{"compound": "Zn3Cd2S5", "space_group": "Cm, monoclinic", "system": "Cd_i⁰, 30-atom simulation cell", "method": "HSE06@PBE", "computed largest energy gap near the Fermi level [eV]": 1.445, "computed occupied-unoccupied gap [eV]": 1.103}
{"compound": "Ga3InSeS3", "space_group": "P3m1, trigonal", "method": "PBEsol+D3(BJ)", "computed largest energy gap near the Fermi level [eV]": 1.044, "computed occupied-unoccupied gap [eV]": 1.044}
{"compound": "lithium tungstate (Li2WO4)", "space_group": "Fd-3m, cubic", "method": "PBE+U", "computed largest energy gap near the Fermi level [eV]": 4.632, "computed occupied-unoccupied gap [eV]": 4.632, "lab value": "Li2WO4 (R-3): optical gap 3.5 eV (indirect-transition Tauc fit, Kubelka-Munk Tauc plot)"}
{"compound": "InAlP2", "space_group": "P3m1", "system": "neutral Al-on-P antisite (next to 4 Al), 32-atom cell", "method": "r2SCAN", "computed largest energy gap near the Fermi level [eV]": 0.666, "computed occupied-unoccupied gap [eV]": 0.000, "lab value": "In0.5Al0.5P (zincblende random alloy, F-43m): smallest direct gap 2.6 eV (film, low-temperature optical absorption)"}
{"compound": "Hf3S4Se2", "system": "2D form", "method": "HSE06", "computed largest energy gap near the Fermi level [eV]": 1.549, "computed occupied-unoccupied gap [eV]": 1.549}
{"compound": "AlF3", "space_group": "Cmcm", "method": "PBEsol", "computed largest energy gap near the Fermi level [eV]": 7.612, "computed occupied-unoccupied gap [eV]": 7.612, "lab value": "AlF3 (R-3c): band gap 11.0 eV (approximate value)"}
{"compound": "hafnium titanate (HfTiO4)", "space_group": "Pc, monoclinic", "system": "V_O⁰ (next to 2 Hf and 2 Ti), 24-atom simulation cell", "method": "PBEsol", "computed largest energy gap near the Fermi level [eV]": 2.240, "computed occupied-unoccupied gap [eV]": 0.563, "lab value": "HfTiO4 (orthorhombic, Pbcn): optical gap 3.42 eV (film, annealed, indirect allowed transition, XPS Hf:Ti 0.38:0.62, optical absorption)"}
{"compound": "BiSbS3", "space_group": "Cm, monoclinic", "method": "PBE+D3(BJ)", "computed largest energy gap near the Fermi level [eV]": 0.652, "computed occupied-unoccupied gap [eV]": 0.652}
{"compound": "Ti3Sr2BaO9", "space_group": "P-3m1, trigonal", "method": "r2SCAN+rVV10", "computed largest energy gap near the Fermi level [eV]": 2.234, "computed occupied-unoccupied gap [eV]": 2.234}
{"compound": "GaScYN3", "space_group": "P3m1, trigonal", "method": "HSE06", "computed largest energy gap near the Fermi level [eV]": 1.825, "computed occupied-unoccupied gap [eV]": 1.825}
{"compound": "ScYSiO5", "space_group": "C2, monoclinic", "system": "Y_i⁰, 32-atom simulation cell", "method": "PBEsol", "computed largest energy gap near the Fermi level [eV]": 3.697, "computed occupied-unoccupied gap [eV]": 0.000}
{"compound": "SnZrS3Se", "space_group": "P3m1, trigonal", "system": "S_i⁰, 24-atom simulation cell", "method": "MS2", "computed largest energy gap near the Fermi level [eV]": 0.936, "computed occupied-unoccupied gap [eV]": 0.936}